rVV10 gives C$_6$H$_2$F$_4$ (space group P2$_1$/c) (at 8 GPa) a softest optical mode frequency at q = 0 (negative if unstable) of 68.81 cm⁻¹.
SevenNet-0 (machine-learned potential) predicts that MgPb$_3$Sn$_2$S$_6$ (space group P3m1) (-0.5% biaxial strain in the (0001) plane) has a cell volume per atom of 24.6 A^3/atom.
r2SCAN+rVV10 gives Cs2KCrF6 (space group Fm-3m) a cell volume per atom of 17.7 A^3/atom. Measurements on Cs2KCrF6 (Fm-3m) find a volume of 18.25 Å³/atom (diffraction).
PBEsol gives CrRu$_2$Pt$_6$ (space group C2/m) (remark: not the ground state) a net magnetization of 0.06 μB/atom.
PET-OMAD-S (machine-learned potential) predicts that HgB$_2$GeO$_6$ (space group R$\bar{3}$) (-0.75% biaxial strain in the (11-20) plane) has a cell volume per atom of 9.9 A^3/atom.
MACE-MPA-0 (machine-learned potential) gives CoNiAl$_4$O$_8$ (space group F$\bar{4}$3m) (remark: not the ground state) a bulk modulus B$_0$ of 189 GPa.
PBEsol predicts that ordered Ba$_{0.5}$Sr$_{0.25}$Ca$_{0.25}$Te (space group P2/m) has a transverse sound velocity v$_t$ of the polycrystalline aggregate of 1.986 km s⁻¹ and a Debye temperature derived from elastic moduli of 196.1 K.
r2SCAN predicts that Ag$_2$ZnSiS$_4$ (space group I$\bar{4}$) (-4.5% biaxial strain in the (001) plane) has a cell volume per atom of 20.1 A^3/atom.